First-principles data

We ran PBE+D3(BJ) on Mo2Se3Te [P-3m1] and found that its theoretical density is 7.445 g cm⁻³, its nearest-neighbor distance averaged over all atoms is 2.560 Å, its unit-cell parameter a is 3.327 Å and its c lattice constant is 25.89 Å. We ran PBEsol on ordered Ge0.625Sn0.375 [P3m1] and found that its theoretical density is 5.510 g cm⁻³, its nearest-neighbor distance averaged over all atoms is 2.576 Å, its unit-cell parameter a is 4.237 Å, its c lattice constant is 13.94 Å and its Sn-site bond length averaged over the 4 nearest neighbours is 2.623 Å. When InGaS2 [R3m] is calculated with PBE+D3(BJ), the theoretical density is 4.367 g cm⁻³, the nearest-neighbor distance averaged over all atoms is 2.442 Å, the unit-cell parameter a is 3.723 Å, the c lattice constant is 23.63 Å and the S-site bond length averaged over the 3 nearest neighbours is 2.442 Å. When GeSi2O6 [C2] is calculated with PBEsol, the theoretical density is 3.196 g cm⁻³, the nearest-neighbor distance averaged over all atoms is 1.635 Å, the unit-cell parameter a is 8.646 Å, the b-axis lattice constant is 4.915 Å, the c lattice constant is 5.497 Å and the angle β between the conventional lattice vectors a and c is 90.64 deg. We ran r2SCAN+D3(BJ) on NbCl2I2 [Immm] and found that its theoretical density is 4.590 g cm⁻³, its nearest-neighbor distance averaged over all atoms is 2.527 Å, its unit-cell parameter a is 7.567 Å, its b-axis lattice constant is 8.186 Å, its c lattice constant is 9.757 Å and its Nb-site bond length averaged over the 2 nearest neighbours is 2.322 Å. As measured, Ir (fcc, Fm-3m) has a density of 22.42 g/cm³ (293 K). We ran PBEsol on hcp Ir [P6_3/mmc] and found that its theoretical density is 22.56 g cm⁻³, its nearest-neighbor distance averaged over all atoms is 2.708 Å, its unit-cell parameter a is 2.721 Å, its c lattice constant is 4.411 Å and its Ir-site bond length averaged over the 12 nearest neighbours is 2.715 Å. We ran PBEsol on Al10WNb [P312] and found that its theoretical density is 4.846 g cm⁻³, its nearest-neighbor distance averaged over all atoms is 2.757 Å, its unit-cell parameter a is 4.923 Å, its c lattice constant is 8.924 Å and its W-site bond length averaged over the 12 nearest neighbours is 2.793 Å. When WTaO4 [P-6m2] is calculated with rev-vdW-DF2, the theoretical density is 9.881 g cm⁻³, the nearest-neighbor distance averaged over all atoms is 2.066 Å, the unit-cell parameter a is 2.901 Å, the c lattice constant is 9.887 Å and the O-site bond length averaged over the 3 nearest neighbours is 2.066 Å. As measured, unstrained ZrCu (amorphous, metallic glass) has a density of 7.33 g/cm³. When B2 ZrCu (-1% strain applied along the [110] axis) is calculated with PBEsol, the theoretical density is 7.678 g cm⁻³, the nearest-neighbor distance averaged over all atoms is 2.784 Å, the smallest first-neighbour distance of zirconium is 2.784 Å, the longest Zr–X distance (X = first-shell neighbor) is 2.798 Å and the mean transverse normal strain is 0.408 %. When GeSc2Te4 [Cmme] is calculated with PBE, the theoretical density is 5.463 g cm⁻³, the nearest-neighbor distance averaged over all atoms is 2.920 Å, the unit-cell parameter a is 8.306 Å, the b-axis lattice constant is 11.70 Å and the c lattice constant is 8.423 Å. When ZnB2ZrO6 [R-3] is calculated with PBE, the theoretical density is 4.438 g cm⁻³, the nearest-neighbor distance averaged over all atoms is 1.539 Å, the unit-cell parameter a is 4.813 Å, the c lattice constant is 15.35 Å and the Zn-site bond length averaged over the 6 nearest neighbours is 2.171 Å. Measurements on RuCaO3 (Cmcm) find a = 3.114, b = 9.826, c = 7.297 Å (300 K, powder X-ray diffraction, on the paper's own axes). We ran PBEsol on post-perovskite RuCaO3 and found that its theoretical density is 5.764 g cm⁻³, its nearest-neighbor distance averaged over all atoms is 2.044 Å, its unit-cell parameter a is 3.141 Å, its b-axis lattice constant is 9.596 Å, its c lattice constant is 7.232 Å and its Ru-site bond length averaged over the 6 nearest neighbours is 1.987 Å. We ran PBEsol on RuNbSr2O6 [P4/mcc] and found that its theoretical density is 6.230 g cm⁻³, its nearest-neighbor distance averaged over all atoms is 2.104 Å, its unit-cell parameter a is 5.581 Å and its c lattice constant is 7.960 Å. We ran r2SCAN+D3(BJ) on ordered AlSe0.5S0.5 [R3m] and found that its theoretical density is 2.951 g cm⁻³, its nearest-neighbor distance averaged over all atoms is 2.373 Å, its unit-cell parameter a is 3.647 Å and its Al-site bond length averaged over the 4 nearest neighbours is 2.423 Å. We ran PBEsol on SbAlP2 [Cm] and found that its theoretical density is 3.642 g cm⁻³, its nearest-neighbor distance averaged over all atoms is 2.420 Å, its unit-cell parameter a is 14.55 Å, its b-axis lattice constant is 3.855 Å, its c lattice constant is 8.301 Å and its angle β between the conventional lattice vectors a and c is 124.4 deg. When ordered In0.5Al0.5P0.5Sb0.5 [Pmm2] is calculated with PBE, the theoretical density is 4.373 g cm⁻³, the nearest-neighbor distance averaged over all atoms is 2.550 Å, the unit-cell parameter a is 4.245 Å, the b-axis lattice constant is 4.321 Å, the c lattice constant is 6.097 Å and the Al-site bond length averaged over the 4 nearest neighbours is 2.561 Å. We ran PBEsol on ordered Hg0.2Zn0.8S [R3m] and found that its theoretical density is 5.074 g cm⁻³, its nearest-neighbor distance averaged over all atoms is 2.337 Å, its unit-cell parameter a is 3.844 Å, its c lattice constant is 47.75 Å and its Hg-site bond length averaged over the 4 nearest neighbours is 2.501 Å. When ordered In0.5Ga0.5Sb0.5As0.5 [R3m] is calculated with PBE, the theoretical density is 5.279 g cm⁻³, the nearest-neighbor distance averaged over all atoms is 2.665 Å, the unit-cell parameter a is 4.389 Å, the c lattice constant is 43.14 Å and the Sb-site bond length averaged over the 4 nearest neighbours is 2.724 Å. When CoCrB2 [Pmn2_1] is calculated with PBEsol, the theoretical density is 6.965 g cm⁻³, the nearest-neighbor distance averaged over all atoms is 1.944 Å, the unit-cell parameter a is 2.941 Å, the b-axis lattice constant is 5.335 Å, the c lattice constant is 4.028 Å and the Cr-site bond length averaged over the 7 nearest neighbours is 2.180 Å. When Zr3Y [Pm-3m] is calculated with PBE, the theoretical density is 6.050 g cm⁻³, the nearest-neighbor distance averaged over all atoms is 3.277 Å, the unit-cell parameter a is 4.634 Å and the Y-site bond length averaged over the 12 nearest neighbours is 3.277 Å. We ran PBEsol on GePb2C2 [R3m] and found that its theoretical density is 9.278 g cm⁻³, its nearest-neighbor distance averaged over all atoms is 2.206 Å, its unit-cell parameter a is 3.415 Å, its c lattice constant is 54.33 Å and its mean first-shell distance at the Pb site is 2.604 Å. We ran PBEsol on Ge3TiO8 [C2/m] and found that its theoretical density is 5.628 g cm⁻³, its nearest-neighbor distance averaged over all atoms is 1.896 Å, its unit-cell parameter a is 8.930 Å, its b-axis lattice constant is 5.824 Å, its c lattice constant is 4.467 Å and its angle β between the conventional lattice vectors a and c is 90.19 deg. Measurements on HfSiO4 (tetragonal, I41/amd) find a density of 7 g/cm³ (298 K). We ran PBEsol on HfSiO4 [F-43m] and found that its theoretical density is 3.259 g cm⁻³, its nearest-neighbor distance averaged over all atoms is 1.677 Å, its unit-cell parameter a is 8.200 Å and its Hf-site bond length averaged over the 4 nearest neighbours is 1.923 Å. We ran r2SCAN on V2Hf3N5 [Immm] and found that its theoretical density is 10.84 g cm⁻³, its nearest-neighbor distance averaged over all atoms is 2.199 Å, its unit-cell parameter a is 3.139 Å, its b-axis lattice constant is 4.418 Å, its c lattice constant is 15.63 Å and its Hf-site bond length averaged over the 6 nearest neighbours is 2.212 Å. When ordered Si0.5Sn0.5 [Fm-3m] is calculated with r2SCAN, the theoretical density is 5.495 g cm⁻³, the nearest-neighbor distance averaged over all atoms is 2.810 Å, the unit-cell parameter a is 5.619 Å and the smallest separation between any tin atom and another atom is 2.810 Å. We ran PBEsol on ordered Ta0.5Nb0.5N [Pc] and found that its theoretical density is 11.76 g cm⁻³, its nearest-neighbor distance averaged over all atoms is 2.203 Å, its unit-cell parameter a is 4.083 Å, its b-axis lattice constant is 4.084 Å, its c lattice constant is 5.503 Å and its angle β between the conventional lattice vectors a and c is 111.8 deg. When Ba2SbVO6 [P4/mmm] (ferromagnetic (100) sheets with alternating magnetization) is calculated with PBE, the theoretical density is 6.470 g cm⁻³ and the nearest-neighbor distance averaged over all atoms is 2.189 Å. Measurements on unstrained MgGa2O4 (spinel, Fd-3m) find a density of 5.298 g/cm³ (X-ray density). When spinel MgGa2O4 [Fd-3m] (-2% biaxial strain in the (001) plane) is calculated with PBE, the theoretical density is 5.087 g cm⁻³, the nearest-neighbor distance averaged over all atoms is 1.985 Å, the smallest first-neighbour distance of gallium is 2.002 Å, the longest Ga–X distance (X = first-shell neighbor) is 2.048 Å and the lattice strain perpendicular to the (001) planes is 2.383 %. We ran PBEsol on YTlGe2N4 [I-4] and found that its theoretical density is 7.217 g cm⁻³, its nearest-neighbor distance averaged over all atoms is 2.018 Å, its unit-cell parameter a is 5.340 Å, its c lattice constant is 7.983 Å and its Y-site bond length averaged over the 4 nearest neighbours is 2.366 Å. We ran PBEsol on ordered In0.5Ga0.5N [R3m] and found that its theoretical density is 6.582 g cm⁻³, its nearest-neighbor distance averaged over all atoms is 1.992 Å, its unit-cell parameter a is 3.350 Å, its c lattice constant is 16.55 Å and its N-site bond length averaged over the 4 nearest neighbours is 2.060 Å. We ran PBE on Pb2SbPO6 [Fm-3m] and found that its theoretical density is 8.480 g cm⁻³, its nearest-neighbor distance averaged over all atoms is 2.025 Å, its unit-cell parameter a is 8.038 Å and its Pb-site bond length averaged over the 12 nearest neighbours is 2.854 Å. Experiment gives Ca4Sb2O (I4/mmm) a = 4.677 Å. When anti-Ruddlesden-Popper Ca4Sb2O is calculated with PBEsol, the theoretical density is 4.016 g cm⁻³, the nearest-neighbor distance averaged over all atoms is 2.655 Å, the unit-cell parameter a is 4.641 Å, the c lattice constant is 16.12 Å and the Sb-site bond length averaged over the 9 nearest neighbours is 3.256 Å.